Benchmark for NaZr2(PO4)3 (R-3c)

Volume: calculated: r²SCAN+rVV10 14.12 Å³/atom; DFT (r2SCAN) 14.26 Å³/atom | measured: 14.15 Å³/atom (diffraction)
Density: calculated: DFT (r2SCAN) 3.17 g/cm³; r²SCAN+rVV10 3.2 g/cm³ | measured: 3.22 g/cm³ (single crystal, X-ray density, X-ray diffraction); 3.2 g/cm³ (ceramic, X-ray density, XRD Rietveld refinement); 3.21 g/cm³ (single crystal, directly measured density)